First-principles data

hexagonal La2Ni2SbAs in P-6m2, #187 was studied in r²SCAN, where its average interband dielectric loss factor ε″ over the 800–2500 nm band equals 18.
Within r2SCAN+U, Mg3Cr2O8 in C2221 is found to have an average electron effective mass of 16.00 mₑ.
Within r2SCAN+rVV10, monoclinic C12H8B2I2 in C2/m, #12 is found to have a volume per atom of 12.4 Å³ per atom. As measured, it has a volume of 13.15 Å³/atom (293 K, diffraction).
monoclinic C16H22N8O in C2, #5 was studied in r2SCAN + SOC, where its r2SCAN band gap with spin-orbit coupling equals 3.38 eV.
Within r²SCAN, orthorhombic SrScRh6B4 in Pmmm, #47 is found to have a strontium 4d density of states at the Fermi energy per eV per strontium atom of 0.27, a scandium 3d density of states at the Fermi energy per eV per scandium atom of 0.75, a rhodium 4d density of states at the Fermi energy per eV per rhodium atom of 0.25 and a boron 2p density of states at the Fermi energy per eV per boron atom of 0.13.
tetragonal YPt2O4 in I4_1/a, #88 was studied in HSE, where its calculated band gap equals 0.00 eV.
Within r²SCAN, triclinic KLi2CuF8 in P-1, #2 is found to have a volume per atom of 12.2 Å³ per atom.
cubic ZrPdCuGa in F-43m, #216 was studied in r²SCAN, where its bulk modulus B0 equals 152 GPa.